DFT results

r2SCAN run on crystal of CuAlO2 with magnesium doping of 10^20.3 per cm³, thermally annealed at 600 °C following 910 °C growth at anion share 0.7 and copper share 1 under hydrogen at 10^0 bar (remark: hydrogen from H2 or its compound with the anion, whichever gives it the lower chemical potential; in holes, at the solubility limit) finished: log10 of the maximum achievable doping in cm⁻³ = 20.63
DFT-r2SCAN run on intermetallic ThNi5 in P6/mmm finished: cell volume per atom = 13.7 Å³ per atom [measured: volume 13.96 Å³/atom (diffraction)]
DFT-PBE run on intermetallic HfW in Pm-3m finished: cell volume per atom = 18.6 Å³ per atom
DFT-r2SCAN run on intermetallic Zr2ReOs (111) surface in Fm-3m finished: E_surf = 2.85 J/m2
DFT-r2SCAN run on Heusler TbCu2In finished: ρ = 9.27 g/cm³, decomposition energy ΔEd (compound minus competing phases) = 28 meV per atom, electronic density of states at the Fermi level N(EF) = 0.32 per eV per atom
rev-vdW-DF2 run on calcium titanium chloride CaTiCl6 in R-3 finished: ρ = 2.54 g/cm³, decomposition energy ΔEd (compound minus competing phases) = 40 meV per atom
r2SCAN run on GaSb with 10^19 beryllium dopant atoms per cubic centimetre, synthesized at 500 °C with the anion share set to 0.2 (remark: an upper limit) finished: decimal logarithm of the compensation charge density in cm⁻³ = 12
DFT-r2SCAN run on CaNi3Cu2 in P6/mmm (remark: the magnetic order is undecided) finished: net magnetic moment μ = 0.10 μB per atom